Computed values

Formula  Symmetry  Case  measured  Functional  Result
Ti$_{3}$C$_{2}$S  P6$_{3}$/mmc  -  -  r²SCAN  cell volume per atom 11.7 Å³ per atom
Cs5TlSc2(BO3)4  P1  -  -  r²SCAN  magnetic moment per atom 0.00 μB/atom
Mg$_{2}$Cd$_{8}$Sb$_{3}$As$_{17}$  C2  -  -  r2SCAN+rVV10  mass density 5.60 g/cm³; energy above the lowest-energy combination of other phases 25 meV atom⁻¹; cohesive energy of the solid 2.66 eV per atom
magnesium polonide  P6$_{3}$/mmc  -  -  HSE06  computed lowest direct bandgap 1.09 eV
MgPtO$_{3}$  R-3  temperature: 300  -  HSE06  κ$_{L}$ along the highest-κ$_{L}$ direction (BTE, HSE06, 300 K) 25.63 W m⁻¹ K⁻¹; isotropic average of κ$_{l}$ at 300 K in the absence of isotopic disorder (HSE06 Boltzmann transport calculation) 21.76 W m⁻¹ K⁻¹; proportion of heat-carrying phonon scattering due to 4-phonon interactions at 300 K (Peierls-Boltzmann equation, HSE06 hybrid functional) 4.4 %; phonon mean free path at 50% cumulative lattice thermal conductivity at 300 K (BTE, HSE06) 75.5 nm; BTE-calculated a-axis lattice thermal conductivity κ$_{L}$ at T = 300 K at the HSE06 level 25.63 W m⁻¹ K⁻¹; κ$_{L}$ along b at 300 K (BTE, HSE06) 25.63 W m⁻¹ K⁻¹
Ge9O3N10  P63  -  -  HSE06  computed lowest direct bandgap 3.91 eV
calcium disilicide  I4$_{1}$/amd  -  CaSi2 (P-3m1): volume = 22.25 Å³/atom (diffraction)  r²SCAN  cell volume per atom 20.4 Å³ per atom
PaMgCAs  P4/nmm  -  -  r²SCAN  mass density 7.46 g/cm³; energy above the lowest-energy combination of other phases 81 meV atom⁻¹; cohesive energy of the solid 5.32 eV per atom